Task: estimate the GGA-PBE result for Dy₆Fe₂Al [Immm].
Answer: cell length a 9.400 Å, length of lattice vector b 9.541 Å and c-axis lattice parameter 9.955 Å

Task: estimate the GGA-PBE result for ZnS [P3m1].
Answer: cell length a 3.848 Å, c-axis lattice parameter 25.16 Å, volumetric mass density 4.011 g cm⁻³ and mean distance to the closest neighbouring atom 2.357 Å
When ZnS (wurtzite, P63mc) is measured, the density is 4.03 g/cm³.

Q: What does PBE+D3(BJ) give for B₂NP [C2/m] (under 1 GPa)?
A: The cell length a is 13.96 Å, the length of lattice vector b is 2.817 Å, the c-axis lattice parameter is 5.027 Å, the volumetric mass density is 2.374 g cm⁻³, the mean distance to the closest neighbouring atom is 1.556 Å and the min. N–1NN distance is 1.452 Å.

Task: estimate the PBE+U result for Cu₂Cr₂V₂O₁₁ [C2/m].
Answer: cell length a 15.67 Å, length of lattice vector b 3.675 Å, c-axis lattice parameter 8.491 Å and β (conventional cell) 122.4 deg

Q: What does PBE+D3(BJ) give for ZrSnS₂Se₂ [Pm] (under biaxial strain of +3.6% in the (100) plane)?
A: The cell length a is 5.691 Å, the length of lattice vector b is 3.811 Å, the c-axis lattice parameter is 6.810 Å, the volumetric mass density is 4.859 g cm⁻³, the mean distance to the closest neighbouring atom is 2.605 Å and the min. Se–1NN distance is 2.682 Å.

Task: estimate the GGA-PBEsol result for zinc telluride [P6₃mc] (under biaxial strain of +2% in the (0001) plane).
Answer: cell length a 4.377 Å, c-axis lattice parameter 20.83 Å, volumetric mass density 5.563 g cm⁻³, mean distance to the closest neighbouring atom 2.635 Å, min. Zn–1NN distance 2.630 Å and longest center-to-vertex distance in the Zn coordination polyhedron 2.663 Å
As measured, unstrained ZnTe (F-43m) has a density of 5.51 g/cm³ (300 K).

Task: estimate the GGA-PBEsol result for CdZnGeO₄ [Imma] (under biaxial strain of +1% in the (010) plane).
Answer: cell length a 6.043 Å, length of lattice vector b 6.016 Å, c-axis lattice parameter 8.987 Å, volumetric mass density 6.392 g cm⁻³, mean distance to the closest neighbouring atom 1.972 Å and min. O–1NN distance 1.883 Å

Q: What does PBE+D3(BJ) give for SiCO₄ [Cmmm] (under 8 GPa)?
A: The cell length a is 5.850 Å, the length of lattice vector b is 5.974 Å, the c-axis lattice parameter is 2.439 Å, the volumetric mass density is 4.055 g cm⁻³, the mean distance to the closest neighbouring atom is 1.633 Å and the min. O–1NN distance is 1.592 Å.

Q: What does PBE+U give for La₄Mn₃O₁₀ [I4/mmm]?
A: The cell length a is 3.969 Å and the c-axis lattice parameter is 28.59 Å.

Task: estimate the GGA-PBE result for hexagonal BaZrSe3 [P63/mmc].
Answer: cell length a 7.217 Å, c-axis lattice parameter 6.424 Å, volumetric mass density 5.335 g cm⁻³ and mean distance to the closest neighbouring atom 2.878 Å

Task: estimate the LDA result for an ultrathin sheet of GeSb₂STe₃.
Answer: cell length a 4.068 Å, mean distance to the closest neighbouring atom 2.834 Å and distance between the outermost atomic planes 10.30 Å

Task: estimate the GGA-PBEsol result for Li2CdZnP2 [R3m] (+2% biaxial strain in the (0001) plane).
Answer: cell length a 4.227 Å, c-axis lattice parameter 20.17 Å, volumetric mass density 4.048 g cm⁻³, mean distance to the closest neighbouring atom 2.494 Å, min. P–1NN distance 2.426 Å and longest center-to-vertex distance in the P coordination polyhedron 2.662 Å

Q: What does GGA-PBE give for ScGaMgO₄ [R3m]?
A: The cell length a is 3.333 Å, the c-axis lattice parameter is 25.33 Å, the volumetric mass density is 4.149 g cm⁻³, the mean distance to the closest neighbouring atom is 1.991 Å, the min. O–1NN distance is 1.925 Å and the longest center-to-vertex distance in the O coordination polyhedron is 2.181 Å.

Q: What does GGA-PBEsol give for 6H-rubidium magnesium fluoride (under biaxial strain of +1.2% in the (0001) plane)?
A: The cell length a is 5.899 Å, the c-axis lattice parameter is 14.14 Å, the volumetric mass density is 3.899 g cm⁻³, the mean distance to the closest neighbouring atom is 2.186 Å, the min. Rb–1NN distance is 2.870 Å and the longest center-to-vertex distance in the Rb coordination polyhedron is 3.048 Å.
As measured, unstrained RbMgF3 (6-layer polytype, P63/mmc) has a = 5.837, c = 14.209 Å (single crystal, 301 K, single-crystal X-ray diffraction).

Q: What does GGA-PBEsol give for Na₃AlCSe [Ima2] (under biaxial strain of -2% in the (001) plane)?
A: The cell length a is 5.617 Å, the length of lattice vector b is 12.43 Å, the c-axis lattice parameter is 6.707 Å, the volumetric mass density is 2.652 g cm⁻³, the mean distance to the closest neighbouring atom is 2.419 Å and the min. Se–1NN distance is 2.654 Å.

Q: What does GGA-PBEsol give for Ru2GeSi [P21] (+1.6% uniaxial strain along [001])?
A: The cell length a is 4.726 Å, the length of lattice vector b is 4.738 Å, the c-axis lattice parameter is 4.846 Å, the volumetric mass density is 9.269 g cm⁻³, the mean distance to the closest neighbouring atom is 2.412 Å and the min. Ru–1NN distance is 2.397 Å.

Task: estimate the GGA-PBEsol result for NbWMoSi₆ [Fmm2] (under biaxial strain of +1.6% in the (001) plane).
Answer: cell length a 4.624 Å, length of lattice vector b 8.058 Å, c-axis lattice parameter 13.58 Å, volumetric mass density 7.106 g cm⁻³, mean distance to the closest neighbouring atom 2.615 Å and min. Si–1NN distance 2.603 Å

Task: estimate the GGA-PBE result for InGaO₃ [P6₃/mmc] (under biaxial strain of +1.6% in the (0001) plane).
Answer: cell length a 3.423 Å, c-axis lattice parameter 12.03 Å, volumetric mass density 6.324 g cm⁻³, mean distance to the closest neighbouring atom 2.025 Å, min. O–1NN distance 1.973 Å and longest center-to-vertex distance in the O coordination polyhedron 2.231 Å
Experimentally, unstrained InGaO3 (P63/mmc) has a = 3.31, c = 12.039 Å (database record of J. Inorg. Nucl. Chem. 30).

Q: What does r2SCAN+D3(BJ) give for WMo₂VTe₈ [Pm]?
A: The cell length a is 6.350 Å, the length of lattice vector b is 3.506 Å, the c-axis lattice parameter is 13.48 Å, the volumetric mass density is 8.024 g cm⁻³, the mean distance to the closest neighbouring atom is 2.714 Å and the β (conventional cell) is 93.32 deg.

Task: estimate the PBE+D3(BJ) result for WTaSe₃Te [P3m1].
Answer: cell length a 3.395 Å, c-axis lattice parameter 12.98 Å, volumetric mass density 9.348 g cm⁻³, mean distance to the closest neighbouring atom 2.597 Å, min. Se–1NN distance 2.556 Å and longest center-to-vertex distance in the Se coordination polyhedron 2.569 Å

Task: estimate the GGA-PBEsol result for Al3As2Sb [P3m1].
Answer: cell length a 4.119 Å, c-axis lattice parameter 20.38 Å, volumetric mass density 3.909 g cm⁻³, mean distance to the closest neighbouring atom 2.505 Å, min. As–1NN distance 2.469 Å and longest center-to-vertex distance in the As coordination polyhedron 2.502 Å

Task: estimate the GGA-PBE result for Ag₅CuSn₂ [Pmm2] (under biaxial strain of -2% in the (010) plane).
Answer: cell length a 4.720 Å, length of lattice vector b 6.109 Å, c-axis lattice parameter 5.111 Å, volumetric mass density 9.468 g cm⁻³, mean distance to the closest neighbouring atom 2.905 Å and min. Cu–1NN distance 2.876 Å

Task: estimate the GGA-PBEsol result for ordered Zn₂Ge₀.₅Si₀.₅O₄ [I4̄].
Answer: cell length a 7.085 Å, c-axis lattice parameter 6.541 Å, volumetric mass density 4.959 g cm⁻³, mean distance to the closest neighbouring atom 1.778 Å, min. Zn–1NN distance 1.953 Å and longest center-to-vertex distance in the Zn coordination polyhedron 1.971 Å

Task: estimate the GGA-PBE result for Zr₆MnTe₂ [P6̄2m].
Answer: cell length a 7.820 Å, c-axis lattice parameter 3.637 Å, volumetric mass density 7.392 g cm⁻³, mean distance to the closest neighbouring atom 2.827 Å, min. Zr–1NN distance 2.616 Å and longest center-to-vertex distance in the Zr coordination polyhedron 3.637 Å